Compound, Space group, System, Functional, Remark, Result, experiment
HfSeTe, P3m1, -, PBE+D3(BJ), -, ΔEf -1.1 eV/atom, -
Ni3PSn2Cl, R3m, [11-20] axis strained uniaxially by -2%, PBE, -, average lateral strain 0.609 %, -
RuNiCuAl, P4mm, -, PBEsol, -, electronic DOS in a window of about ±0.2 eV centered on the Fermi energy 0.982 states/eV per atom; mean carrier speed at the Fermi energy 2.603 10⁵ m/s, -
NbW, Cmmm, -, optB88-vdW, without LO-TO splitting, highest optical phonon frequency at Γ 226 cm⁻¹, -
LaCuSbO, P4/nmm, -, r2SCAN, -, electronic DOS in a window of about ±0.2 eV centered on the Fermi energy 0.302 states/eV per atom, -
W4S5Se3, P3m1, -, PBE+D3(BJ), -, volume per atom 18 A^3/atom, -
ZnCoTe2, Pmmm, -, MACE-MPA-0 (machine-learned potential), -, modulus of rigidity (Hill average) 28.37 GPa; VRH-averaged elastic modulus E 73.51 GPa; maximum phonon frequency at Γ (simulation cell) 148.2 cm⁻¹; polycrystalline Poisson's ratio ν (Hill average) 0.295; longitudinal acoustic velocity (polycrystalline average) 3.617 km s⁻¹; isotropic aggregate VS 1.949 km s⁻¹, -
rock-salt KBr, -, -, GW (G0W0 from PBE), -, calculated band gap 7.0 eV, band gap = 7.4 eV
Li2BiNbO6, R3, -, SevenNet-0 (machine-learned potential), -, volume per atom 12 A^3/atom, -
Al2NP, P-6m2, -, SCAN, -, hole effective mass mh* harmonically averaged over directions 1.190 m_e, -
half-Heusler HfNiSi, -, -, PBEsol, -, hole effective mass mh* harmonically averaged over directions 0.707 m_e; modulus of rigidity (Hill average) 95.03 GPa; VRH-averaged elastic modulus E 239.9 GPa; elastic modulus C11 295.6 GPa; elastic modulus C12 104.4 GPa, -
SiO2, C222_1, [001] axis strained uniaxially by +1%, LAK, -, volume per atom 15 A^3/atom, unstrained SiO2 (C2221): volume = 15.08 Å³/atom (diffraction)
NiRu, P4/mmm, keeping the NiFe lattice, PBEsol, -, net magnetic moment μ 0.0 μ_B/atom, -
calcite-type MgCO3, -, -, GW (G0W0 from PBEsol), -, calculated minimum direct band gap 8.742 eV, -
Li2O, Pn-3m, -, rev-vdW-DF2, -, calculated minimum direct band gap 3.189 eV, -
ScSbGe2Te2, P4mm, "biaxial ε∥ = -1%, (001) plane", PET-MAD-S 1.6 (machine-learned potential), -, volume per atom 24 A^3/atom, -
δ′-NbN, P63/mmc, -, PET-OMAD-S (machine-learned potential), -, elastic modulus C44 205.6 GPa; polycrystalline Poisson's ratio ν (Hill average) 0.239; longitudinal acoustic velocity (polycrystalline average) 8.200 km s⁻¹; isotropic aggregate VS 4.803 km s⁻¹; ΘD (elastic) 720.0 K, "NbN (hexagonal epsilon-NbN, P63/mmc): Poisson's ratio = 0.272 (ceramic, 300 K, ultrasonic interferometry), longitudinal speed of sound = 8.77 km/s (ceramic, 300 K, ultrasonic interferometry), transverse speed of sound = 4.91 km/s (ceramic, 300 K, ultrasonic interferometry), Debye temperature = 738 K (ceramic, 300 K, from elastic constants, ultrasonic interferometry)"
ZnAl2P2I2, C2, -2% biaxial strain in the (001) plane, PBE, -, volume per atom 28 A^3/atom, -
In6AlAs4Sb3, Imm2, "biaxial ε∥ = +1%, (001) plane", SevenNet-l3i5+D3(BJ) (machine-learned potential), -, volume per atom 31 A^3/atom, -
GeSiO4, Cc, keeping the SnSiO4 lattice, r2SCAN, -, avg. NN distance rNN 1.635 Å; ⟨d⟩ from the Ge site to its 4 NNs 1.738 Å, -
InGaSSe, -, "sheet, -0.5% biaxial strain in its plane", PET-OMat-S (machine-learned potential), -, "E_strain 0.383 meV per atom; average in-plane stress σ2D (+ tensile, − compressive) -0.385 N/m", -
YSc3AlN5, Cm, -, PBEsol, -, ΔEf -1.8 eV/atom, -
Zn2SeTe, R3m, +1% uniaxial strain along [0001], SevenNet-0 (machine-learned potential), -, volume per atom 27 A^3/atom, -
La2CoNiSe6, R-3, -, MACE-MPA-0 (machine-learned potential), -, elastic modulus C44 17.58 GPa, -
SnWS4, P2/m, -, LDA, -, electronic DOS in a window of about ±0.2 eV centered on the Fermi energy 0.275 states/eV per atom, -
PtPI, -, "nanosheet, +2% in-plane biaxial strain", PBE, doubtful, E_vac − E_CBM 4.0 eV, -
Pt3Fe, C2/m, -, LDA, doubtful: it includes the strain energy of another functional's geometry, ΔEf -0.1 eV/atom, Pt3Fe (Pm-3m): formation enthalpy = -82.78 kJ/mol (high-temperature direct synthesis calorimetry)
Ge3HfO8, Immm, +0.75% uniaxial strain along [010], PBEsol, -, volume per atom 10 A^3/atom, -
rock-salt ScN, Fm-3m, -, LDA, -, volume per atom 11 A^3/atom, volume = 11.39 Å³/atom (diffraction)
In2Al4AsPSb4, P3m1, -, PET-OMAD-S+D3(BJ) (machine-learned potential), -, volume per atom 27 A^3/atom, -
ZnNi2O4, Fd-3m, -, MACE-MPA-0 (machine-learned potential), -, volume per atom 10 A^3/atom, -
WSSe, P-3m1, "biaxial ε∥ = +2.4%, (0001) plane", PET-OMat-S+D3(BJ) (machine-learned potential), -, E_strain 16.24 meV per atom; average in-plane stress (tensile positive) 5.601 GPa, -